First-principles data

With PBEsol, we obtain for GeSi3O8 [C2] (+2.4% biaxial strain in the (001) plane, other dimensions held) a directionally averaged hole effective mass (harmonic mean) of 2.279 mₑ, a strain energy Es of 1.832 meV per atom and an average in-plane stress (tensile positive) of 1.151 GPa. Calculations on Ge3 Pd1 Pt5 [Amm2, No. 38] with PBEsol yield an electronic DOS in a window of about ±0.2 eV centered on the Fermi energy of 0.213 states/eV per atom. Calculations on a two-dimensional crystal of Ga4 Se3 Te3 with HSE06 (remark: doubtful) yield a CBM depth below vacuum of 4.15 eV. Measurements on B1 N1 (hexagonal (layered), P63/mmc) find a smallest direct gap of 6.42 eV (film, 300 K, photocurrent excitation spectroscopy). Calculations on B1 N1 [P-6m2, No. 187] (+1% uniaxial strain along [11-20], other dimensions held) with LDA (VWN) yield a theoretical min. direct gap of 4.229 eV. With PET-OMat-S (machine-learned potential), we obtain for ZrO2 [P42/nmc] (-1.5% uniaxial strain along [001]) a strain energy Es of 2.092 meV per atom and a uniaxial tensile stress (negative in compression) of -3.990 GPa. Calculations on a two-dimensional crystal of Fe1 Se1 (+1% biaxial strain in its plane) with PBEsol (remark: doubtful) yield an average nearest-neighbor distance ⟨dNN⟩ of 2.287 Å, a vertical distance between the top and bottom atoms of 2.744 Å, a minimum first-shell coordination distance d_min of Fe of 2.287 Å and a distance from iron to the furthest atom in its first coordination sphere of 2.588 Å. When unstrained GeO2 (P42/mnm) is measured, the volume is 9.26 Å³/atom (diffraction). With PET-OMAD-S (machine-learned potential), we obtain for GeO2 [C2/c] (+1% biaxial strain in the (001) plane) a volume of 16.1 Å³/atom. With SevenNet-0 (machine-learned potential), we obtain for Ge4 Mo1 V1 [P21/m, No. 11] (-1% uniaxial strain along [100]) a strain energy Es of 0.377 meV per atom and a uniaxial tensile stress (negative in compression) of -0.776 GPa.